With MEAM (force field), we obtain for a (11-20)-oriented surface of hexagonal CoNi (space group #187) (film thickness 8.6 Å) a surface energy of 1.99 J/m².

Calculations on an I atom occupying a S lattice site (I_S) (next to 1 Pt and 2 Zr) in a sheet of ZrPtS₂Se₂ (doped with 25% iodine) with LDA (remark: doubtful) yield a net spin moment of the cell of 0.061 μB and a largest spin moment on one atom of 0.010 μB.

With PBEsol, we obtain for a slab model of the (0001) surface of Mn₃Ir (around 8 angstroms thick, outermost manganese swapped out for aluminum) a work function of 4.72 eV.

With PBE, we obtain for a P atom occupying a Se lattice site (P_Se) in orthorhombic ordered ZnS₀.₇₅Se₀.₂₅ (space group #38) (1 in every 4 substituted) a substitution energy of 1.97 eV.

Calculations on orthorhombic YInSc₄AlN₇ (space group #44) with PET-OMat-S (machine-learned potential) yield a formation energy of -1.41 eV per atom.

With LDA, we obtain for a neutral P monovacancy (V_P) (next to 4 Al) in rhombohedral GaAl₃P₃As (space group #160) (supercell of 32 atoms) a mean outward shift of the defect site's first shell of neighbours of -0.147 Å and a largest shift of a host atom of 0.339 Å.

Calculations on an ultrathin sheet of rhombohedral chromium tribromide (CrBr₃) (space group #148) (layer count 1) with PBEsol yield an ionization potential of 6.20 eV.

Calculations on a F atom occupying an O lattice site (F_O) in monoclinic SiGeN₂O (space group #4) (doped with 16.7% fluorine) with PBEsol+D3(BJ) yield a net spin moment of the cell of 1 μB and a largest spin moment on one atom of 0.220 μB.

Calculations on B2 HfCo (space group #221) with PBEsol (remark: doubtful) yield a density of states within about 0.2 eV of the Fermi level of 0.961 states/eV per atom, a spin polarisation near the Fermi level of -7.88 % and a largest spin moment on one atom of 0.781 μB.

Calculations on an As atom occupying a Se lattice site (As_Se) in wurtzite zinc selenide (space group #186) (biaxial ε_∥ = +2% on (0001), doping level 1/18) with PBE yield a lattice constant a of 4.131 Å, a lattice constant c of 6.569 Å, a mean distance from the doped site to its 4 nearest neighbours of 2.441 Å and a change in volume per atom of 0.051 %.

Calculations on orthorhombic In₂Ga₂As₃Sb (space group #38) with MACE-MPA-0 (machine-learned potential) yield a formation energy of -0.22 eV per atom.

Calculations on a Ge atom occupying a P lattice site (Ge_P) (next to 4 In) in tetragonal ordered In₀.₈Al₀.₂P (space group #82) (1 in every 15 substituted) with PBEsol yield a substitution energy of 1.61 eV.

With PBEsol, we obtain for a (001)-oriented surface of monoclinic ordered Zr₀.₅Ti₀.₅O₂ (space group #13) (film thickness 5.1 Å) a surface energy of 1.10 J/m².

Calculations on an ultrathin sheet of trigonal zirconium ditelluride (ZrTe₂) (space group #164) (4-layer slab) with r2SCAN yield a calculated band gap of 0.00 eV.

Calculations on rhombohedral In₂AlGaO₆ (space group #146) with PBE+D4 yield a calculated band gap of 1.81 eV.

Calculations on a (100)-oriented surface of monoclinic ScGaO₃ (space group #12) (film thickness 6.3 Å) with PBEsol yield a surface energy of 0.57 J/m².

Calculations on a Pb atom occupying an Al lattice site (Pb_Al) (next to 2 N) in orthorhombic In₂Al₂N₃P (space group #25) (1 in every 8 substituted) with SevenNet-0 (machine-learned potential) (remark: doubtful: it relaxed to a cell whose proportions differ from the given one's by over 8%) yield a substitution energy of 2.51 eV.

With PBEsol, we obtain for the (100) surface of Ni2GeSi (space group Pmn21) (8.4 Å film) a density of states within about 0.2 eV of the Fermi level of 0.439 states/eV per atom.

Calculations on a P atom occupying a Sb lattice site (P_Sb) (site 3 of 6) in trigonal ordered In₀.₅Al₀.₅Sb (space group #156) (1 in every 18 substituted) with PBE (remark: doubtful: it includes the strain energy of another functional's geometry) yield a substitution energy of -0.27 eV.

With PBE, we obtain for Fe2Co3Mn3 (space group Pmmm) (remark: doubtful) a lattice constant a of 3.500 Å, a lattice constant b of 3.506 Å, a lattice constant c of 7.052 Å, a density of 8.698 g/cm³, a mean distance to the nearest neighbour of 2.474 Å and a mean distance from Mn to its 12 nearest neighbours of 2.484 Å.

Calculations on a sheet of alpha-HgI2 (space group P42/nmc) (2 layers) with r2SCAN+D3(BJ) yield an electron affinity of 4.46 eV.

Calculations on FeNiZnSn (space group P4mm) with PBE yield a lattice constant a of 3.017 Å, a lattice constant c of 6.381 Å, a density of 8.537 g/cm³, a mean distance to the nearest neighbour of 2.600 Å and a shortest distance between two atoms of 2.544 Å.

With PBEsol, we obtain for monoclinic ordered In₀.₅Ga₀.₅N (space group #8) a volume of 13.3 Å³ per atom.

Measurements on MoSe2 (R3m) find an optical gap of 1.54 eV (nanostructure, 1 layer, photoluminescence). With PBE+D2, we obtain for an ultrathin sheet of 3R-molybdenum diselenide (layer count 1) a calculated band gap of 1.51 eV.

With PBE, we obtain for a Mn atom occupying a Ti lattice site (Mn_Ti) (next to 2 C and 4 N) in tetragonal Ti₅CN₄ (space group #87) (doped with 6.67% manganese) a density of states within about 0.4 eV of the Fermi level of 0.445 states/eV per atom, a spin polarisation near the Fermi level of 5.35 %, a net spin moment of the cell of 2.184 μB and a largest spin moment on one atom of 2.222 μB.

With PBEsol, we obtain for the (001) surface of CaMgSi (space group Pnma) (8.2 Å film) a surface energy of 0.93 J/m².

Calculations on Ga substituting for Si in LaRu3Si2 (space group P6/mmm) (8.33% Ga) with PBE yield a density of states within about 0.4 eV of the Fermi level of 0.816 states/eV per atom.

Calculations on an ultrathin sheet of CdI2-type tin diselenide (2-layer slab) with HSE06@PBE yield an ionization potential of 6.37 eV.

Calculations on a neutral Nb-on-Mo antisite in MoNbN2 (space group P-6m2) (36-atom cell) with PBEsol yield a density of states within about 0.4 eV of the Fermi level of 0.407 states/eV per atom.

As measured, TlBiS2 (R-3m) has a volume of 26.59 Å³/atom (295 K, diffraction). With LDA, we obtain for TlBiS2 (space group R-3m) a volume of 25.7 Å³ per atom.

Calculations on hexagonal ordered Sn₀.₅Ge₀.₅ (space group #186) with PBEsol yield a lattice constant a of 4.306 Å and a lattice constant c of 7.084 Å.

With r2SCAN, we obtain for LaLu5Sc2O12 (space group Cm) a formation energy of -3.80 eV per atom.